DFT results

crystal, space group, case, functional, remark, result, lab value
Li2SnGeSe4, Cm, on the lattice of Li2SnGeS4, DFT (PBEsol), -, average nearest-neighbour interatomic distance 2.424 angstrom; mean radius of the first coordination shell around the selenium site 2.461 angstrom, -
MnFePb2, P4/mmm, -, DFT (PBEsol), -, mean density of states in a window of roughly ±0.2 eV centred on E_F 0.965 states/eV per atom; average band velocity magnitude at E_F 3.267 10⁵ m/s; spin polarisation near the Fermi level -58.21 %; maximum atom-resolved spin moment 3.585 μB, -
LaAlF6, Fm-3m, -, r2SCAN meta-GGA, -, mean atomic volume 17.7 Å^3/atom, -
SnGeSSe3, "P21/m, #11", "biaxially strained by +4.5% in the (100) plane, cell otherwise fixed", optPBE-vdW, -, strain-induced change in total energy 36.87 meV per atom; avg. in-plane stress (+ = tension) 4.719 GPa, -
TiMoVO6, "P-31c, #163", -, HSE06 hybrid DFT, -, calculated electronic band gap 0.00 eV, -
GaNbO4, C2/m, "+1.5% uniaxial strain along [100], other dimensions held", HSE06 hybrid DFT, -, calculated electronic band gap 5.19 eV, -
Cu5Zn4In, "P4/mmm, #123", +1.6% axial strain along [110] at fixed cross-section, HSE06 hybrid DFT, -, mean density of states in a window of roughly ±0.2 eV centred on E_F 0.197 states/eV per atom; strain-induced change in total energy 2.143 meV per atom; σ_uniaxial (tensile > 0) 3.061 GPa, -
Al5GaPAs2Sb3, "Cm, #8", -, DFT-LDA, -, calculated electronic band gap 0.56 eV, -
Ti2NbB4, "Immm, #71", -, r2SCAN meta-GGA, -, unit cell dimension a 3.062 angstrom; unit-cell parameter b 3.287 angstrom; lattice parameter c 13.83 angstrom; density ρ 5.532 g/cm3; average nearest-neighbour interatomic distance 2.039 angstrom, -
CdHgSSe, "I-4m2, #119", -, Stillinger-Weber (force field), -, bulk modulus B 58 GPa, -
KNaTa2O6, Amm2, -, WC, doubtful: it includes the strain energy of another functional's geometry, formation energy -2.70 eV atom⁻¹, -
C18H4F4N4S4, "P-1, #2", at a pressure of 1.5 GPa, rVV10, -, mean atomic volume 11.1 Å^3/atom, "C18H4F4N4S4 (P-1) at ambient pressure: volume = 12.15 Å³/atom (93 K, diffraction)"
MnAl, "P4/mmm, #123", -0.75% strain applied along the [001] axis, DFT (PBEsol), -, net magnetic moment μ 1.14 μB per atom, -
MnS, "P42/mnm, #136", -, DFT (PBEsol), not the ground state, density ρ 3.269 g/cm3; average nearest-neighbour interatomic distance 2.374 angstrom; unit cell dimension a 6.658 angstrom; lattice parameter c 3.987 angstrom; average of the 4 shortest interatomic distances from the Mn site 2.397 angstrom, MnS (Fm-3m): density = 4 g/cm³ (green form)
NbPd3Ge2, "P63/mmc, #194", -, DFT (PBEsol), -, reflectance at 589 nm 46.96 %; optical constant n at 193 nm 1.663; 193 nm extinction coefficient 2.145, -
InHfZr2N4, "P2/m, #10", -, DFT (PBEsol), without LO-TO splitting, highest optical phonon frequency at Γ 551 cm-1, -